We ran PBEsol+DMFT on a sheet of MnIrCl6 (space group C2) (1 layer) and found that its calculated VBM–CBM gap is 0.00 eV. We ran HISS+SOC on the (11-20) face of ZrLa2CaO6 (space group No. 148) (11.9 Å thick film) and found that its calculated VBM–CBM gap is 5.39 eV. When the (001) face of AlTaB (space group No. 63) (4.6 Å thick film) is calculated with HSE06 hybrid DFT, the calculated VBM–CBM gap is 0.00 eV. We ran HSE06 hybrid DFT on the (110) face of Bi2AlGa (space group No. 122) (6.7 Å thick film) and found that its calculated VBM–CBM gap is 0.31 eV. When Mn5Ge3 (space group Im-3m) is calculated with DFT (PBEsol), the calculated VBM–CBM gap is 0.00 eV. In experiments on Mn5Ge3 (P63/mcm), the band gap is 0 eV (metallic, no gap). When TaCu2LiS4 (space group No. 111) is calculated with DD-RSH-CAM, the calculated VBM–CBM gap is 3.74 eV. We ran HSE06 hybrid DFT on beta-BFO (remark: not the ground state) and found that its calculated VBM–CBM gap is 2.13 eV. When the (111) face of strontium (space group No. 229) (13.5 Å thick film) is calculated with r²SCAN+rVV10, the calculated VBM–CBM gap is 0.00 eV. Measurements on bulk Sr (phase not stated) find a band gap of 0 eV (metallic, no gap). When CZGSe (space group No. 5) is calculated with HSEsol, the calculated VBM–CBM gap is 0.95 eV. Experiment gives Cu2ZnGeSe4 (phase not stated) a band gap of 1.57 eV (300 K, direct, average or recommended value). When BiCuS2 (space group No. 43) is calculated with HSE06 hybrid DFT, the calculated VBM–CBM gap is 0.71 eV. In the lab, BiCuS2 (Pnma) shows a band gap of 1.65 eV (approximate value). When La2NiAl4Ge2 (space group I4/mmm) is calculated with r²SCAN+rVV10, the calculated VBM–CBM gap is 0.00 eV. When a (10-10) film of Sc3Ir2In3 (about 13 Å thick (on the ordered crystal's own axes)) is calculated with mBEEF, the calculated VBM–CBM gap is 0.00 eV. When the (110) face of Cu4Au (space group No. 87) (4.1 Å thick film) is calculated with r²SCAN+SOC, the calculated VBM–CBM gap is 0.00 eV. When the (100) face of FeIrCaGe2 (space group No. 119) (8.1 Å thick film) is calculated with r2SCAN meta-GGA, the calculated VBM–CBM gap is 0.00 eV. When the (110) face of TaKN2 (space group No. 122) (4.1 Å thick film) is calculated with r2SCAN meta-GGA, the calculated VBM–CBM gap is 1.18 eV. Experiment gives bulk TaKN2 (Pbca) a band gap of 2.5 eV (powder, diffuse reflectance). When PdLa2O2 (space group No. 139) is calculated with HSE06 hybrid DFT, the calculated VBM–CBM gap is 0.38 eV. When the (11-20) surface of MgZn2SSe2 (space group P3m1) (8.0 Å film) is calculated with HSE06 hybrid DFT, the calculated VBM–CBM gap is 3.30 eV. We ran DFT (PBEsol) on HgSn3SbAs (space group P21/m) and found that its calculated VBM–CBM gap is 0.00 eV. When the (001) face of Pt6Y2Si (space group No. 12) (11.7 Å thick film) is calculated with DFT (PBEsol), the calculated VBM–CBM gap is 0.00 eV. We ran HISS+SOC on a slab cut parallel to the (10-10) plane of Sn4CuAuPd2 (approximately 11 Å thick) and found that its calculated VBM–CBM gap is 0.00 eV. When TiBa6O8 (space group No. 225) is calculated with r2SCAN meta-GGA, the calculated VBM–CBM gap is 2.40 eV. When the (11-20) surface of La4InGa3 (space group R-3m) (5.3 Å film) is calculated with HSE06 hybrid DFT, the calculated VBM–CBM gap is 0.00 eV. We ran r²SCAN+D3(BJ)-ATM on AlHg2KS4 (space group No. 23) and found that its calculated VBM–CBM gap is 1.85 eV. We ran HSE06+D3 on a two-dimensional crystal of GaHgTeI (space group No. 156) (1L nanosheet) and found that its calculated VBM–CBM gap is 2.39 eV. When SrBaTe2 (space group No. 160) is calculated with HSE06 hybrid DFT, the calculated VBM–CBM gap is 2.44 eV. When the (10-10) surface of Sc3NiAu2 (space group P-3m1) (8.0 Å film) is calculated with HSEsol, the calculated VBM–CBM gap is 0.00 eV. We ran HSE06 hybrid DFT on a slab cut parallel to the (110) plane of AuLa2Ge (thickness ≈ 10 Å, indices referred to the ordered cell, Lu substituted for the outermost La) and found that its calculated VBM–CBM gap is 0.00 eV. We ran r²SCAN+D4 on Bi5SbTe4S5 (space group Cm) and found that its calculated VBM–CBM gap is 0.54 eV. When the (110) face of magnesium boron nitride (space group No. 123) (8.7 Å thick film) is calculated with HSE06 hybrid DFT, the calculated VBM–CBM gap is 1.61 eV. When AlGaPAs (space group No. 8) is calculated with PBEsol+D3(BJ), the calculated VBM–CBM gap is 1.20 eV. We ran DFT (PBEsol) on SrAgSbSe3 (space group P21/m) and found that its calculated VBM–CBM gap is 0.66 eV. When the (10-10) face of LiK5Sb2 (space group No. 166) (8.6 Å thick film) is calculated with HISS, the calculated VBM–CBM gap is 0.00 eV.